Compound & Space group & Case & Theory & Remark & Result & expt. \\
\hline
monoclinic ordered WSe$_{1.25}$Te$_{0.75}$ & Cm & - & PBE+D3(BJ) & - & direction-averaged hole mass m$_{h}$ (harmonic mean) 1.025 m0 & - \\
tetragonal AgCuIn$_{4}$ & I422 & +1% uniaxial strain along [001] & PET-MAD-S 1.6 (machine-learned potential) & - & lowest ω$_{opt}$(Γ) (< 0 if imaginary) 49.14 cm^-1 & - \\
Pb2MoO5 & C2/m & +1% uniaxial strain along [100] & optB88-vdW & - & mean atomic volume 18.3 Å3/atom & unstrained Pb2MoO5 (C2/m): volume 16.98 Å³/atom (diffraction) \\
wurtzite CdTe & P63mc & +1% uniaxial strain along [1-100] & LDA & - & average electron effective mass 0.06 m0 & unstrained CdTe (F-43m): electron mass 0.096 m_e (298 K, density-of-states) \\
tetragonal ordered Nb$_{0.5}$Ta$_{0.5}$Co$_{3}$ & P4/mmm & - & PBEsol & - & D(E) averaged from about 0.2 eV below to about 0.2 eV above E$_{F}$ 0.923 states/eV per atom & - \\
rhombohedral BCNbV & R3m & on the lattice of VNbCN & PBE & - & mean Fermi speed 3.818 10⁵ m/s & - \\
orthorhombic RuSe$_{2}$ & Pnnm & - & PBE & - & calculated lowest direct bandgap 1.145 eV & - \\
orthorhombic ordered Zr$_{0.5}$Ti$_{0.5}$MoSi$_{2}$ & Pmm2 & +1% uniaxial strain along [001] & LDA (VWN) & - & D(E) averaged from about 0.2 eV below to about 0.2 eV above E$_{F}$ 0.632 states/eV per atom & - \\
wurtzite MgO & - & -0.8% uniaxial strain along [1-100] & PBEsol & - & E(ε) − E(0) 0.264 meV atom⁻¹; uniaxial stress σ (positive in tension) -0.849 GPa & - \\
rhombohedral AsIn$_{3}$O$_{6}$ & R3 & - & SevenNet-0 (machine-learned potential) & - & lowest ω$_{opt}$(Γ) (< 0 if imaginary) 76.28 cm^-1 & - \\
cubic ordered Cd$_{0.5}$Zn$_{0.5}$Ga$_{2}$O$_{4}$ & F-43m & -1.2% biaxial strain in the (110) plane & GFN1-xTB (tight binding) & - & mean atomic volume 11.7 Å3/atom & - \\
zinc-blende BP & F-43m & - & r²SCAN & - & density 2.973 g/cm³; average nearest-neighbour interatomic distance 1.964 angstrom; cell parameter a 4.537 angstrom; mean distance between the phosphorus site and the 4 closest atoms 1.964 angstrom & density 2.9 g/cm³ (sphalerite, low-temperature form), a = 4.538 Å (zinc blende, single crystal, 100 K, single-crystal XRD) \\
trigonal Pt$_{3}$S$_{6}$Se$_{2}$Sn & P3m1 & - & PBE+D3(BJ) & - & cell parameter a 3.647 angstrom; lattice parameter c 20.06 angstrom; density 7.575 g/cm³; average nearest-neighbour interatomic distance 2.468 angstrom & - \\
Cu2MnFeO4 & C2/c & - & PBE+U & - & mean atomic volume 10.8 Å3/atom & - \\
beta-tin Ge & - & - & GFN1-xTB (tight binding) & - & lowest ω$_{opt}$(Γ) (< 0 if imaginary) 69.71 cm^-1 & - \\
trigonal Nb$_{3}$Se$_{7}$TeW & P3m1 & +1.5% biaxial strain in the (0001) plane & vdW-DF2 & doubtful & D(E) averaged from about 0.4 eV below to about 0.4 eV above E$_{F}$ 0.594 states/eV per atom & - \\
monoclinic Hf$_{2}$S$_{3}$Te$_{3}$W & Cm & - & rev-vdW-DF2 & - & density 7.923 g/cm³; average nearest-neighbour interatomic distance 2.595 angstrom; cell parameter a 18.69 angstrom; lattice parameter b 3.588 angstrom; lattice parameter c 6.374 angstrom; β (conventional cell) 90.34 deg & - \\
orthorhombic O$_{5}$SnW & Pmc2$_{1}$ & -0.8% biaxial strain in the (100) plane & PBE & - & calculated E$_{g}$ 1.59 eV & - \\
TiBiRu2O6 & R3 & - & PET-OMat-S (machine-learned potential) & - & lowest ω$_{opt}$(Γ) (< 0 if imaginary) 93.16 cm^-1 & - \\
hexagonal GeNi$_{6}$O$_{8}$ & P6$_{3}$mc & - & PBE+U & - & mean atomic volume 16.0 Å3/atom & - \\
rhombohedral ordered LiGa$_{0.5}$Al$_{0.5}$Ge & R3m & +3.6% shear strain between [11-20] and [0001] & PBE & - & lowest ω$_{opt}$(Γ) (< 0 if imaginary) 62.37 cm^-1 & - \\
Sc6MgCdC2 & Fm-3m & +3% biaxial strain in the (001) plane & PBE & - & mean atomic volume 20.0 Å3/atom & - \\
rhombohedral Mo$_{6}$S$_{8}$Sb & R-3 & - & PBE & - & formation energy -0.72 eV atom⁻¹ & - \\
cubic ScTaTi$_{4}$ & F-43m & - & PBE & - & calculated E$_{g}$ 0.00 eV & - \\
rhombohedral ordered Sc$_{0.4}$In$_{0.4}$Ga$_{0.2}$N & R3m & - & BLYP & - & mean atomic volume 12.4 Å3/atom & - \\
GdVO4 & I41/amd & -1% biaxial strain in the (110) plane & PBE & - & calculated E$_{g}$ 2.89 eV & - \\
tetragonal ordered HgTe$_{0.5}$S$_{0.5}$ & P-4m2 & - & PBE & - & formation energy -0.11 eV atom⁻¹ & - \\
trigonal NbSSe$_{3}$W & P3m1 & - & GFN1-xTB (tight binding) & doubtful: it relaxed to a cell whose proportions differ from the given one's by over 8% & D(E) averaged from about 0.2 eV below to about 0.2 eV above E$_{F}$ 0.805 states/eV per atom & - \\
orthorhombic ordered Ba$_{0.5}$Sr$_{0.5}$ZrO$_{3}$ & Amm2 & - & RPBE & doubtful & direction-averaged hole mass m$_{h}$ (harmonic mean) 1.341 m0 & - \\
tetragonal FHg$_{2}$I & I4mm & - & HSE06@PBE & - & calculated lowest direct bandgap 3.544 eV & - \\
CdVBiO6 & P-1 & - & PBE+U & - & calculated lowest direct bandgap 0.450 eV & - \\
delafossite CuInO$_{2}$ & R-3m & -0.8% biaxial strain in the (11-20) plane & SevenNet-l3i5 (machine-learned potential) & - & E(ε) − E(0) 1.380 meV atom⁻¹; mean in-plane normal stress in the tension-positive convention -1.957 GPa & - \\